Simulation summary

Cd$_3$ZnMg$_2$Se$_4$Te$_2$ [P1, no. 1] | vdW-DF-cx | calculated band gap: 1.30 eV
KRb2Cu3P2 [R-3m] | r2SCAN+D3(BJ)-ATM | formation energy: -0.37 eV per atom
ZrHfB$_4$ [Pmmm, no. 47], 1/1 superlattice | GGA-PBEsol | electronic DOS in a window of about ±0.4 eV centered on the Fermi energy: 0.098 states/eV per atom | intraband plasma frequency ω$_p$ (isotropic average): 4.598 eV | ⟨ρλ⟩ (orientational average): 22.09 10⁻¹⁶ Ω m²
GaAgHf$_4$N$_2$ [P$\bar{6}$m2, no. 187] | GGA-PBEsol | bulk elastic modulus: 166 GPa
GaRuZn [Pmmm, no. 47], cell parameters taken from MgRuGa | HSE06 (remark: without LO-TO splitting) | highest Γ-point phonon frequency: 293 cm-1
w-BN [P63mc], +2.25% shear strain between [11-20] and [1-100] | optB88-vdW | calculated E$_g$^dir: 8.099 eV; vs experiment: BN (hexagonal (layered), P63/mmc): smallest direct gap = 6.42 eV (film, 300 K, photocurrent excitation spectroscopy)
ScLiSe2 [P-3m1] | vdW-DF3-opt2 | formation energy: -1.65 eV per atom
Sr$_2$SeTe [R$\bar{3}$m, no. 166] | r2SCAN+rVV10 | cell volume per atom: 33.6 A^3/atom
Sn$_4$PbSe$_5$ [C2/m, no. 12] | r²SCAN | cell volume per atom: 27.7 A^3/atom
wolframite-type MoNiO$_4$, biaxial ε$_∥$ = -2%, (010) plane | HSE12s (remark: not the ground state) | cell volume per atom: 10.3 A^3/atom
Cd6S5Se [Pmm2] | TASK | hole effective mass m$_h$* harmonically averaged over directions: 0.502 m₀
TaC2 [P6/mmm], on the lattice of TaB2 | LDA | electronic DOS in a window of about ±0.2 eV centered on the Fermi energy: 0.486 states/eV per atom | Fermi-surface average of v$_F$: 7.842 10⁵ m/s
AgTiZr [I4mm, no. 107] | r2SCAN+SOC | electronic DOS in a window of about ±0.2 eV centered on the Fermi energy: 0.598 states/eV per atom | Fermi-surface average of v$_F$: 3.517 10⁵ m/s
Al2B3N4P [Imm2] | HSE06 | effective mass of electrons: 0.49 m₀
HgIn4As4S [R3m] | r²SCAN | cell volume per atom: 28.1 A^3/atom
Bi$_2$O$_2$Te [I4/mmm, no. 139], (001) in-plane biaxial strain of +1.6%, no out-of-plane cell relaxation | GGA-PBEsol | minimum optical phonon frequency ω$_{min}$ at the Γ point (imaginary modes negative): 29.72 cm-1